* TiZrSr2O6 in C2/m, monoclinic, Ag incorporated on the Sr sublattice (Ag(Sr)), 1/6 substitution: DFT-HSE06 theoretical widest gap near the Fermi level 2.259 eV, theoretical gap between filled and empty levels 1.596 eV, net spin moment of the cell 1 μB, largest spin moment on one atom 0.386 μB
* TiIn3Y3S8 in R-3m, rhombohedral, neutral H interstitial (H(i)), periodic cell with 30 atoms: DFT-HSE06 theoretical widest gap near the Fermi level 0.484 eV, theoretical gap between filled and empty levels 0.000 eV
* ordered In0.5Al0.5N in Pm, monoclinic, C incorporated on the N sublattice (C(N)) (site 2 of 8), doped with 6.25% carbon: DFT-HSE06 (remark: doubtful: the run may have ended in a false, metastable or unconverged electronic or spin state) theoretical widest gap near the Fermi level 1.336 eV, theoretical gap between filled and empty levels 0.000 eV, net spin moment of the cell 0.000 μB, largest spin moment on one atom 0.000 μB; vs experimental value: In0.5Al0.5N (alloy, wurtzite, P63mc): optical gap = 2.56 eV (film, sputtered on sapphire, degenerate n-type 10^20-10^21 cm-3, Burstein-Moss shifted)
* ZnCdSSe in P-4m2, tetragonal, Te incorporated on the S sublattice (Te(S)), 1/8 substitution: DFT-HSE06 theoretical widest gap near the Fermi level 1.932 eV, theoretical gap between filled and empty levels 1.932 eV; vs experimental value: Cd0.5Zn0.5S0.5Se0.5 (wurtzite, P63mc): band gap = 2.45 eV (film, 300 K, optical transmission)
* CdBa2H6 in I4/mmm, tetragonal: DFT-HSE06 theoretical widest gap near the Fermi level 2.214 eV, theoretical gap between filled and empty levels 2.214 eV
* IrTiLiSi in F-43m, cubic, Ca incorporated on the Li sublattice (Ca(Li)), 1/16 substitution: HLE17 theoretical widest gap near the Fermi level 1.048 eV, theoretical gap between filled and empty levels 0.000 eV
* MnY2Se4 in Fd-3m, cubic, neutral native Se interstitial (Se(i)), periodic cell with 28 atoms: DFT-r2SCAN theoretical widest gap near the Fermi level 0.994 eV, theoretical gap between filled and empty levels 0.994 eV
* delafossite silver aluminum oxide in R-3m, rhombohedral, P incorporated on the O sublattice (P(O)), 1/26 substitution: EV93 theoretical widest gap near the Fermi level 0.794 eV, theoretical gap between filled and empty levels 0.000 eV; vs experimental value: undoped AgAlO2 (R-3m): optical gap = 3.6 eV (powder, diffuse reflectance)
* BiLa2O5 in C2, monoclinic, neutral native O interstitial (O(i)), periodic cell with 32 atoms: DFT-HSE06 theoretical widest gap near the Fermi level 2.494 eV, theoretical gap between filled and empty levels 2.494 eV
* Ga13Si2Al5B5As25 in P1, far pair: DFT-PBEsol theoretical widest gap near the Fermi level 0.646 eV, theoretical gap between filled and empty levels 0.000 eV
* HgZn3Se4 in P3m1, Ag substituting for Hg, 1 in 4: optPBE-vdW (remark: doubtful: the moment doesn't fit the electron count, so bands are partly filled on this k-mesh) theoretical widest gap near the Fermi level 0.254 eV, theoretical gap between filled and empty levels 0.000 eV
* magnesium cyanamide in R-3m, rhombohedral: DFT-HSE06 theoretical widest gap near the Fermi level 5.051 eV, theoretical gap between filled and empty levels 5.051 eV
* zinc(II) sulfide in P3m1, trigonal, Ge incorporated on the Zn sublattice (Ge(Zn)) (site 2 of 8), doped with 12.5% germanium: N12-SX (remark: doubtful: the cells may differ in a second way, such as a distortion that only some of them made, so their differences needn't come from the stated change) theoretical widest gap near the Fermi level 2.354 eV, theoretical gap between filled and empty levels 2.354 eV; vs experimental value: undoped ZnS (phase not stated): band gap = 3.6 eV (bulk)
* Zn2PN3 in Cmc21, orthorhombic: DFT-HSE06 theoretical widest gap near the Fermi level 4.147 eV, theoretical gap between filled and empty levels 4.147 eV; vs experimental value: band gap = 3.8 eV (powder, 295 K, diffuse reflectance)
* orthorhombic cadmium orthostannate: DFT-HSE06 theoretical widest gap near the Fermi level 2.052 eV, theoretical gap between filled and empty levels 2.052 eV
* ordered AlAs0.75Sb0.25 in I-42m, tetragonal: evGW@r²SCAN theoretical widest gap near the Fermi level 1.884 eV, theoretical gap between filled and empty levels 1.884 eV